Simulation summary

crystal; symmetry; case; method; remark; mean atomic volume [Å³ per atom]; experimental value
cubic BaFeO3; Pm-3m; treated as non-magnetic; DFT (r2SCAN); -; 12; BaFeO3 (R3m): volume = 13.08 Å³/atom (293 K, diffraction)
TiMoSi2; Pmn21; -; PET-MAD-S 1.6 (machine-learned potential); doubtful: it relaxed to a cell whose proportions differ from the given one's by over 8%; 14; -
Tl3NbSe4; I-43m; -; DFT (PBE); -; 33; -
ordered Sn0.75Ge0.25Se2; C2/m; -; rev-vdW-DF2; -; 25; -
ZnPbO2; P4mm; -; MACE-MPA-0 (machine-learned potential); -; 18; -
B2 LuIr; Pm-3m; -; DFT (r2SCAN); -; 19; volume = 18.50 Å³/atom (diffraction)
ordered PbS0.75Se0.25; Pmmm; -; DFT (r2SCAN); -; 27; -
ordered GaAs0.2Sb0.8; Imm2; uniaxially strained by -0.75% along [100]; MACE-MPA-0 (machine-learned potential); -; 28; -
CoAg2Cu; P-6m2; -0.5% biaxial strain in the (0001) plane; EAM (force field); -; 14; -
rock-salt InN; Fm-3m; -1.6% uniaxial strain along [001]; DFT (PBEsol); -; 13; unstrained InN (P63mc): volume = 15.39 Å³/atom (diffraction)
ordered In0.5Ga0.5Te; P-6m2; -; PBE+D3; -; 34; -
La5Co2Al2Sn; Cmcm; -; DFT (PBE); -; 26; -
ZnTiO3; Pm-3m; at 8 GPa; PBEsol+U; -; 11; -
Li2NiAs2; Cmcm; -; MACE-MPA-0 (machine-learned potential); -; 17; -
AuAg2Br3; Cmcm; -; DFT (PBEsol); -; 24; -
Sn5MgO6; P4mm; under 4 GPa; PBE+D3(BJ); -; 16; -
In3Ga2Al2As7; R3m; +1% biaxial strain in the (0001) plane; PET-OMat-S (machine-learned potential); -; 27; -
AgCu2Br3; Cmcm; -; DFT (r2SCAN); -; 26; -
Mn6RuPdN2; P4/mmm; +0.75% biaxial strain in the (001) plane; DFT (PBE); doubtful; 12; -
AgIn; P4/mmm; +2% biaxial strain in the (110) plane; DFT (r2SCAN); -; 21; -
As5P3O12; P1; -; SevenNet-0+D3(BJ) (machine-learned potential); doubtful: it relaxed to a cell whose proportions differ from the given one's by over 8%; 15; -
Sn3SiO8; C2/m; +1% biaxial strain in the (001) plane; DFT (PBEsol); -; 11; -
ordered AlAs0.5Sb0.5; R3m; -; DFT (PBE); -; 27; -
soda niter (NaNO3); -; -; PET-OMAD-S (machine-learned potential); -; 12; volume = 12.28 Å³/atom (diffraction)